Simulation summary

Sm3Tl5 in #63 by the Hubbard-I limit (on PBEsol, with multiplets scaled to measurement) → 4f electron-addition energy relative to the Fermi level 0.56 eV, Hubbard-I lanthanide valency 3